When a free-standing 2D crystal of dibasic lead sulfate (Pb3SO6) (space group P21/m, No. 11) (1L) is calculated with optB88-vdW (remark: doubtful: it includes the strain energy of another functional's geometry), the formation energy is -1.33 eV per atom.

We ran PBEsol on As_S in Sr3Sc2Cu2O5S2 (space group I4/mmm, No. 139) (1 of 4 replaced) (remark: doubtful) and found that its net spin moment of the cell is 0.223 μB and its largest spin moment on one atom is 0.026 μB.

When the (11-20) face of HfMoN2 (space group P-6m2, No. 187) (8.8-Å-thick slab) is calculated with PBE, the work function is 3.61 eV.

We ran PET-OMat-S (machine-learned potential) on the (010) face of Ta2WMo2 (space group Fmmm, No. 69) (4.6-Å-thick slab) and found that its surface energy is 2.56 J/m².

When Cd substituting for Al (next to 10 Al and 2 Ni) in NiAl3 (space group Cmmm) (1 in 24) is calculated with r²SCAN, the density of states within about 0.4 eV of the Fermi level is 0.411 states/eV per atom.

When Co2Ir7Ag2Cu (space group Pm, No. 6) is calculated with PBEsol, the volume is 13.7 Å³ per atom.

When V_Ga^× (next to 2 As and 2 P) in InGa3P2As2 (space group Pmm2, No. 25) (32-atom supercell at +1% (001) epitaxial strain ({001} in tetragonal indexing), pure-element chemical potentials) is calculated with PBE (remark: doubtful: it includes the strain energy of another functional's geometry), the formation energy is 3.40 eV.

When a free-standing 2D crystal of AlBN2 is calculated with LDA, the ionization potential is 5.63 eV.

When a sheet of TaNbW2S8 is calculated with MACE-MPA-0 (machine-learned potential), the energy of mixing from NbWS4 and TaWS4 as such sheets is -2.842 meV/atom.

We ran LDA on the (11-20) face of cobalt disilicide (space group P-3m1, No. 164) (5.6-Å-thick slab) and found that its work function is 4.91 eV. In experiments on CoSi2 (Fm-3m), the work function is 4.62 eV (polycrystal).

When a free-standing 2D crystal of ZrTiTe2Se2 is calculated with LDA (remark: doubtful: it includes the strain energy of another functional's geometry), the energy of mixing from ZrTiSe4 and ZrTiTe4 as such sheets is 6.027 meV/atom.

We ran PET-OMat-S+D3(BJ) (machine-learned potential) on Ge_Al in InGa2AlO6 (space group R3, No. 146) (1 of 4 replaced) and found that its substitution energy is 4.20 eV.

We ran optB88-vdW on a free-standing 2D crystal of 1T-tantalum diselenide (1L) and found that its work function is 4.80 eV. Measurements on TaSe2 (P63/mmc) find a work function of 5.5 eV (film, 4 layers, in-situ ultraviolet photoemission).

We ran PBEsol on the (010) face of PtNiGe2 (space group Pmc21, No. 26) (6.0-Å-thick slab) and found that its density of states within about 0.2 eV of the Fermi level is 0.632 states/eV per atom.

When the (11-20) surface of Sn2CGe (space group R3m) (5.8 Å film) is calculated with PBEsol, the ionization potential is 4.39 eV.

We ran r²SCAN on PbCdTe2 (space group R-3m) (remark: doubtful: it includes the strain energy of another functional's geometry) and found that its formation energy is -0.43 eV per atom.